Simulation summary

When U2Si (space group #62) is calculated with r2SCAN, the largest atomic magnetic moment is 1.74 Bohr magnetons, the saturation magnetization is 0.00 T, the absolute spin polarisation at the Fermi level is 0.0 % and the energy of the lowest non-ferromagnetic order relative to the ferromagnetic state is -5 meV per magnetic atom.
When black dioptase (CuSiO3) (space group R-3) is calculated with r2SCAN, the largest atomic magnetic moment is 0.68 Bohr magnetons.
When YbLiH3 (space group #221) is calculated with PBE, the density is 6.61 g/cm³, the energy relative to competing phases is 50 meV/atom, the cohesive energy Ec is 2.48 eV atom⁻¹ and the DOS at the Fermi level is 0.18 per eV per atom.
When Cu3K10O7 (space group #1) is calculated with r2SCAN, the largest atomic magnetic moment is 0.52 Bohr magnetons, the saturation magnetization is 0.03 T and the energy of the lowest non-ferromagnetic order relative to the ferromagnetic state is 0.0 meV per magnetic atom.
In experiments on BeO (P63mc), the density is 3 g/cm³ (fiber) and the cohesive energy is 283 kcal/mol (four-coordinate structure). When beryllium oxide (space group #194) (no spin) is calculated with PBE, the density is 2.17 g/cm³ and the cohesive energy Ec is 6.06 eV atom⁻¹.
We ran r²SCAN+rVV10 on Cs2PdO2 (space group Immm) and found that its density is 6.77 g/cm³, its energy relative to competing phases is 10 meV/atom and its cohesive energy Ec is 3.47 eV atom⁻¹.
We ran the Hubbard-I limit (on PBEsol, with multiplets scaled to measurement) on SnEu3I8 (space group #164) and found that its f-ion oxidation state (Hubbard-I) is 2.
When KVO3 (orthorhombic, Pbcm) is measured, the density is 2.9 g/cm³ (directly measured). When potassium metavanadate (space group #63) is calculated with r2SCAN, the density is 2.61 g/cm³, the energy relative to competing phases is 12 meV/atom and the cohesive energy Ec is 5.34 eV atom⁻¹.
When Ir2WHfSi2 (space group #31) is calculated with r2SCAN, the formation energy per atom is -0.8 eV atom⁻¹.
We ran r²SCAN+U on MoLaO3 (space group #62) and found that its largest atomic magnetic moment is 1.67 Bohr magnetons, its saturation magnetization is 0.00 T and its energy of the lowest non-ferromagnetic order relative to the ferromagnetic state is -89 meV per magnetic atom.
When Mn3Cl8 (space group #12) is calculated with r²SCAN+U, the net magnetic moment μ is 0.0 Bohr magnetons per atom.
We ran r2SCAN on Li2NiCu3Ge2 (space group P4/nmm) and found that its calculated band gap Eg is 0.0 eV.
We ran r2SCAN on Yb2AsS (space group #166) and found that its largest atomic magnetic moment is 0.45 Bohr magnetons, its saturation magnetization is 0.12 T, its absolute spin polarisation at the Fermi level is 97 % and its energy of the lowest non-ferromagnetic order relative to the ferromagnetic state is 0.0 meV per magnetic atom.
When CdAs (space group P42/mnm) is calculated with r2SCAN, the calculated smallest direct gap is 0.13 eV.
When ZrUBaCsO6 (space group #113) is calculated with r2SCAN, the net magnetic moment μ is 0.0 Bohr magnetons per atom.
We ran HSE06 on LiAlSi2O6 (space group C222) and found that its calculated smallest direct gap is 7.19 eV.